DFT results

Crystal & Symmetry & System & Functional & Result & measured \\
\hline
CdMgSSe & R3m, no. 160 & ε_[0001] = -2.4%, uniaxial & PBEsol & calculated band gap 1.51 eV & - \\
VNbCN & P4/mmm & -1.2% biaxial strain in the (001) plane & RPBE & density of states within about 0.2 eV of the Fermi level 0.517 states/eV per atom; mean Fermi velocity 5.475 10⁵ m/s & - \\
alpha-molybdenum diboride & P6/mmm, no. 191 & - & r2SCAN & volume 8.8 Å³ per atom & volume = 8.14 Å³/atom (diffraction) \\
Cd2Pb3Se5 & C2/m, no. 12 & ε_biax = -1% in the (001) plane & HSE06@PBE & calculated band gap 0.86 eV & - \\